| crystal | space group | functional | atomic volume [Å^3/atom] | experiment |
|---|---|---|---|---|
| RhZnAs | F-43m | r2SCAN | 17 | - |
| PdMg<sub>2</sub>Sb | Fm-3m, #225 | PBEsol | 19 | - |
| Be<sub>2</sub>Pt<sub>2</sub>IrNd | Cmmm, #65 | r²SCAN+rVV10 | 15 | - |
| Mg<sub>6</sub>Ca<sub>7</sub>Si<sub>14</sub> | P6/mmm, #191 | r2SCAN | 22 | - |
| LuKCs<sub>2</sub>F<sub>6</sub> | Fm-3m, #225 | r2SCAN | 21 | - |
| CsCl-type LaIn | Pm-3m | r2SCAN | 31 | - |
| Sc3Be2Si2As | P-6m2 | r²SCAN+rVV10 | 16 | - |
| IrTc<sub>2</sub>TaHf<sub>2</sub> | P4/mmm, #123 | PBEsol | 16 | - |
| Pb<sub>2</sub>Cd<sub>2</sub>Ba | I4/mmm, #139 | r2SCAN | 32 | - |
| ZnLi<sub>3</sub> | R-3m, #166 | r2SCAN | 17 | - |
| SnTh<sub>2</sub>O<sub>2</sub> | I4/mmm, #139 | r2SCAN | 21 | - |
| GaTeCl | Pnnm, #58 | r²SCAN+D4 | 29 | volume = 28.80 Å³/atom (diffraction) |
| Ni<sub>2</sub>Ta | I4/mmm, #139 | PBE | 13 | volume = 13.23 Å³/atom (diffraction) |
| Ti3Te2 | I4/mmm | r²SCAN+D4 | 22 | - |
| Mg<sub>2</sub>P<sub>2</sub>Se<sub>6</sub> | R-3, #148 | r²SCAN+rVV10 | 24 | volume = 23.91 Å³/atom (diffraction) |
| RhBaNaH<sub>6</sub> | F-43m, #216 | r2SCAN | 13 | - |